Computed values

formula  space group  case  theory  remark  result  measured
C6H8O4  P-1  -  rVV10  -  energy of formation -0.5 eV per atom  -
Cr2Ti2CN3  Cmm2  +1% uniaxial deformation along [001]  DFT (PBEsol)  -  net moment 0.0 μB per atom  -
ZrTi3O8  Pm  -  DFT (PBEsol)  -  mean electron mass 3.46 electron masses  -
Cd2GeSe4  I-42m  -  DD-r2SCANH  -  computed smallest direct gap 2.636 eV  -
SnZrPb2O6  Pmm2  +2% (001) biaxial strain, out-of-plane dimension fixed  HSE06 hybrid DFT  -  computed band gap 3.8 eV  -
Co2Rh2Y4BC  I4/mmm  -0.5% uniaxial deformation along [001]  SevenNet-l3i5 (machine-learned potential)  -  energy relative to the unstrained cell 0.487 meV/atom; uniaxial stress, positive in tension -1.723 GPa  -
AuNCO  R-3  -  rev-vdW-DF2  -  mean electron mass 1.19 electron masses  -
In4Cu5  I4/mmm  -  DFT (PBEsol)  -  volume 16 Å³ per atom  -
MnSc2TeO8  Cmmm  magnetic moments reversed on every other (110) plane  HSE06 hybrid DFT  -  largest spin moment on one atom 3.012 μB; median energy of the optical transitions 7.837 eV  -
Co6BSiGe  P-6  treated as non-magnetic  DFT-LDA  -  computed band gap 0.0 eV  -
Al5CuAg2  Cmmm  -2.25% (010) biaxial strain, out-of-plane dimension fixed  DFT-LDA  -  density of states within about 0.2 eV of the Fermi level 0.331 states/eV per atom  -
AuZn  P21/m  -  PET-MAD-S 1.6 (machine-learned potential)  -  energy of formation -0.2 eV per atom  AuZn (Pm-3m): formation enthalpy = -46.1 kJ/mol (298 K)
WNbHf4N6  Amm2  -  rev-vdW-DF2  doubtful: it includes the strain energy of another functional's geometry  energy of formation -1.6 eV per atom  -
SnSi2O6  C222  67% unlike-species pairs, P2 ordering  HSE06 hybrid DFT  doubtful: it includes the strain energy of another functional's geometry  energy relative to the C222 order with 67% unlike pairs 16.86 meV/atom  -
GaAl3Cd2Te8  C2  -  r2SCAN meta-GGA  -  volume 33 Å³ per atom  -
In4NAsBi2  P3m1  -  BEEF-vdW  doubtful: it includes the strain energy of another functional's geometry  energy of formation 0.3 eV per atom  -
cubic PTO  Pm-3m  -  sX-LDA  -  computed band gap 2.7 eV  -
Co2BO3F  R-3c  -  HSE06 hybrid DFT  not the ground state  density 2.855 g/cm³; mean distance to the nearest neighbour 1.610 Å; lattice constant a 5.006 Å; lattice constant c 31.46 Å; mean distance from the Co site to its 4 nearest neighbours 1.954 Å  -
Cr2Nb2CN2  Imm2  -  HSE06 hybrid DFT  -  net moment 0.6 μB per atom  -
AlGa6N3As4  Imm2  shear strain of +2.25% between the [010] and [001] directions  DFT (PBEsol)  -  energy relative to the unstrained cell 1.638 meV/atom; shear stress 1.355 GPa  -
Al4AuNi2  R-3m  -  SOGGA  -  density of states within about 0.2 eV of the Fermi level 0.443 states/eV per atom  -
CoHfGe  Pnma  -  DFT (PBEsol)  -  volume 15 Å³ per atom  -
Sn6GeSi5  P3m1  ε_biax = +0.75% in the (11-20) plane  PET-MAD-S 1.6+D3(BJ) (machine-learned potential)  -  volume 28 Å³ per atom  -
InB3P4  P3m1  -  GFN1-xTB (tight binding)  -  lowest optical phonon at the zone centre (negative if imaginary) 32.84 cm⁻¹  -
HfFeAl5  P4/mmm  -3.6% biaxial strain in the (110) plane, other dimensions held  rMS-RPBEl  -  energy relative to the unstrained cell 40.74 meV/atom; mean in-plane stress, positive in tension -12.14 GPa  -
arsenic tritelluride  -  free-standing 2D crystal  DFT (PBEsol)  -  ionization potential 4.7 eV  -
InPt5Ge  P4/mmm  -  r2SCAN meta-GGA  -  energy of formation -0.4 eV per atom  -
ReMoSe4  P-6m2  -  mBEEF  -  computed band gap 0.0 eV  -
CuRh4Sc5  P4/mmm  -  SevenNet-0 (machine-learned potential)  -  energy of formation -0.9 eV per atom  -
magnesium titanate perovskite  Pnma  -  DFT (PBEsol)  -  volume 10 Å³ per atom  MgTiO3 (R-3): volume = 10.25 Å³/atom (diffraction)
FeSbSe  P21/c  -  DFT (PBEsol)  -  mean electron mass 0.76 electron masses  -
CoRu2Si  F-43m  fixed Fe2CoSi cell  DFT (PBEsol)  -  computed band gap 0.0 eV  -